First-principles data

formula  symmetry  system  functional  remark  result  lab value
SnS2 (tin sulfide)  -  2D form  DFT-PBE  -  ionization potential 6.81 eV  -
Cd6SSeTe4  P3, no. 143  uniaxially strained by -1.2% along [1-100]  DFT-r2SCAN  -  hole eff. mass (directional harmonic avg.) 0.256 m0; E(ε) − E(0) 0.698 meV/atom; uniaxial normal stress (compression negative) -0.502 GPa  -
Hf3ZrO8 (hafnium zirconium oxide)  P-4m2, no. 115  pressurized to 6 GPa  DFT-PBEsol  -  average electron effective mass 0.88 m0  -
Hf2ZrS6  -  sheet  DFT-PBEsol  -  unit-cell edge length a 3.611 Å; b-axis lattice constant 18.75 Å; avg. NN distance rNN 2.533 Å; distance between the outermost atomic planes 2.902 Å; minimum distance from Hf to its nearest neighbors 2.530 Å; longest Hf–X distance (X = first-shell neighbor) 2.536 Å  -
Al2PAs  R3m  on the lattice of Ga2PAs  HSE03  -  calculated smallest direct gap 2.797 eV  -
ZnO (zinc oxide)  -  -  vdW-DF-C09  without LO-TO splitting  highest phonon wavenumber at q = 0 (without LO–TO splitting) 559 cm⁻¹  highest zone-centre phonon = 552 cm⁻¹ (the silent B1 mode, at 10 K, by inelastic neutron scattering, on a single crystal)
tetragonal BaTiO3  P4mm  -  SevenNet-l3i5+D3(BJ) (machine-learned potential)  -  energy difference ΔE with respect to the Amm2 phase 1.45 meV/atom  -
Ga3GeS7Sb  P3m1, no. 156  -  DFT (LDA)  -  mean atomic volume 18.8 Å³/atom  -
AuPdSn2 intermetallic  P-31m, no. 162  -  DFT-PBEsol  -  mean atomic volume 20.9 Å³/atom  -
Sb4Se2STe3  Cm  +4.5% biaxial strain in the (010) plane  rSCAN  doubtful: the average over energy may be far from the value at the Fermi level itself, and can even change the other way  near-Fermi-level density of states (DOS, window half-width ≈ 0.2 eV) 0.130 states/eV per atom  -
Cu3In intermetallic  Pm-3m, no. 221  -  DFT-PBEsol  -  lowest ω_opt(Γ) (< 0 if imaginary) 113.5 cm⁻¹  -
CaLu2ZrCu4 intermetallic  R-3m, no. 166  uniaxially strained by -1.5% along [0001]  DFT-PBE  -  mean transverse strain ε_trans 0.380 %  -
ZnHgCl4 (zinc mercury chloride)  P-4m2, no. 115  -  PBE+D3(BJ)  -  density 4.279 g cm⁻³; avg. NN distance rNN 2.416 Å; unit-cell edge length a 3.824 Å; lattice parameter c 10.82 Å; ⟨dNN⟩ (Zn site, 4-fold coordination) 2.308 Å  -
ZrSiO4  P4/nbm  +4.5% shear strain between [100] and [001]  DFT-r2SCAN  -  E(ε) − E(0) 7.642 meV/atom; shear stress component 5.528 GPa  -
ZnGeCl6  R-3  -  PBEsol+D3  -  hole eff. mass (directional harmonic avg.) 0.887 m0  -
H2TaNbO6  R3  -  PBE+U  -  hole eff. mass (directional harmonic avg.) 1.041 m0  -
HfTiMo2CN3  P3m1  +1.2% uniaxial strain along [1-100]  DFT-PBE  -  mean transverse strain ε_trans -0.348 %  -
InGa3Te4 (indium gallium telluride)  P3m1, no. 156  -  DFT-r2SCAN  doubtful: it includes the strain energy of another functional's geometry  ΔEf -0.42 eV/atom  -
WMoSe2Te2  P3m1  -2.4% uniaxial strain along [1-100]  DFT-HSE06  -  calculated electronic band gap 0.85 eV  -
GaTaC2 (gallium tantalum carbide)  P63mc, no. 186  -  PET-OMAD-S (machine-learned potential)  -  mean atomic volume 13.4 Å³/atom  -
RuGa intermetallic  P4/mmm, no. 123  pressurized to 3 GPa  r2SCAN+rVV10  -  near-Fermi-level density of states (DOS, window half-width ≈ 0.2 eV) 0.867 states/eV per atom; average electron speed at the Fermi level 4.900 10⁵ m/s  -
Br2GeI2Sn  R3m, no. 160  uniaxially strained by -2.4% along [1-100]  rev-vdW-DF2  -  calculated smallest direct gap 1.747 eV  -
Sc3GaN4 (scandium gallium nitride)  P4/mmm, no. 123  lattice parameters set to Sc3InN4 values  DFT-PBEsol  -  calculated smallest direct gap 0.248 eV  -
AuYS2  P3m1  -  DFT (LDA)  doubtful: it includes the strain energy of another functional's geometry  ΔEf -1.20 eV/atom  -
Cr2PAs  Pmn21  +3% uniaxial strain along [010], other dimensions held  MACE-MPA-0 (machine-learned potential)  -  E(ε) − E(0) 8.599 meV/atom; uniaxial normal stress (compression negative) 6.464 GPa  -
MoNi intermetallic  P4/mmm, no. 123  +0.8% biaxial strain parallel to (001)  DFT-r2SCAN  -  near-Fermi-level density of states (DOS, window half-width ≈ 0.2 eV) 0.978 states/eV per atom; average electron speed at the Fermi level 4.055 10⁵ m/s; E(ε) − E(0) 1.328 meV/atom; average in-plane normal stress (+ tensile, − compressive) 2.652 GPa  -
Pd4Ni2Ge3  Amm2  -  SCAN  doubtful: it includes the strain energy of another functional's geometry  ΔEf -0.42 eV/atom  -
Ca2AgIn intermetallic  Amm2, no. 38  -  DFT-PBE  -  mean atomic volume 29.2 Å³/atom  -
Li2SnWO6 (lithium tin tungsten oxide)  P4/m, no. 83  pressurized to 10 GPa  PET-OMAD-S (machine-learned potential)  -  mean atomic volume 10.6 Å³/atom  -
gamma-O2Te  -  uniaxial [100] strain of +2.4%, laterally clamped  DFT-PBE  -  avg. NN distance rNN 1.898 Å; minimum distance from Te to its nearest neighbors 1.882 Å; longest Te–X distance (X = first-shell neighbor) 2.208 Å  -
Nb2CoAlS2  Pm  -1.5% uniaxial strain along [100], other dimensions held  DFT-PBE  -  near-Fermi-level density of states (DOS, window half-width ≈ 0.2 eV) 0.376 states/eV per atom; E(ε) − E(0) 3.174 meV/atom; uniaxial normal stress (compression negative) -4.429 GPa  -
GeMoSi  P4/mmm, no. 123  +0.75% biaxial strain parallel to (001)  WC  -  near-Fermi-level density of states (DOS, window half-width ≈ 0.2 eV) 0.141 states/eV per atom  -